Computed values

At the HSEsol+SOC level, AlZnRhIr (F4̄3m, #216) (-0.8% biaxial strain in the (110) plane) shows an atomic volume of 12.9 Å³ per atom.
At the AM05 level, Al₂CuNi (P4/mmm, #123) shows an atomic volume of 12.2 Å³ per atom.
According to GGA-PBEsol, In₈AuNi₃ (Pm3̄m, #221) has an atomic volume of 20.2 Å³ per atom.
At the EAM (force field) level, ZrTiCu (P4/mmm) (remark: doubtful: it relaxed to a cell whose proportions differ from the given one's by over 8%) shows an atomic volume of 16.9 Å³ per atom.
According to r2SCAN+D3(BJ), CdSbO2F (P21/m) (-0.5% biaxial strain in the (100) plane) has an atomic volume of 15.2 Å³ per atom.
At the r2SCAN meta-GGA level, ZrBaS₃ (C2/m, #12) shows an atomic volume of 26.2 Å³ per atom.
At the BEEF-vdW level, Au₄Ge₄BiSb₃ (P3m1, #156) shows an atomic volume of 23.7 Å³ per atom.
According to GGA-PBEsol, BeSrSbH (P3m1, #156) has an atomic volume of 18.4 Å³ per atom.
At the GGA-PBEsol level, Ga₂NAs (Pmc2₁, #26) shows an atomic volume of 16.3 Å³ per atom.
According to HSE06 hybrid DFT, Cu₄Ni (I4/m, #87) has an atomic volume of 11.6 Å³ per atom.
At the HSE03 level, ZrNiSi (C2/m) shows an atomic volume of 14.9 Å³ per atom.
At the DFT-LDA level, Rh₄W (I4/mmm, #139) shows an atomic volume of 13.7 Å³ per atom.
At the BLYP level, ZrRb₂Cl₆ (R3̄, #148) shows an atomic volume of 33.9 Å³ per atom. Measurements on ZrRb2Cl6 (Fm-3m) find a volume of 29.29 Å³/atom (diffraction).
At the r2SCAN+rVV10 level, Hf3Zr2SSe9 (P3m1) shows an atomic volume of 25.1 Å³ per atom.
According to GGA-PBEsol, CsRb3H4Po4 (Imm2) has an atomic volume of 33.4 Å³ per atom.
According to r2SCAN meta-GGA, Ag₂Cs₃Cl₂Br₃ (I4/mmm, #139) (+1% uniaxial strain along [110]) has an atomic volume of 37.6 Å³ per atom.
According to GGA-PBEsol, Pb3S2Se (C2/c) (-0.8% biaxial strain in the (001) plane) has an atomic volume of 26.4 Å³ per atom.
According to SCAN+rVV10, In5AlAs2Sb4 (P3m1) has an atomic volume of 31.3 Å³ per atom.
According to r2SCAN-L, MoBiN₃ (Pmc2₁, #26) has an atomic volume of 14.4 Å³ per atom.
At the PET-MAD-S 1.6 (machine-learned potential) level, Al₃B₂As₅ (I4̄m2, #119) shows an atomic volume of 19.0 Å³ per atom.
At the r2SCAN meta-GGA level, InCa₄ (I4/m, #87) shows an atomic volume of 37.1 Å³ per atom.
At the optPBE-vdW level, ordered Hf₀.₅Zr₀.₅N (P6₃/mmc, #194) shows an atomic volume of 12.0 Å³ per atom.
At the r2SCAN meta-GGA level, B₃N₂As (P3m1, #156) (at 2 GPa) shows an atomic volume of 8.2 Å³ per atom.
According to PBEsol+D3(BJ), GaCuNa₂F₆ (C2/m, #12) has an atomic volume of 13.6 Å³ per atom.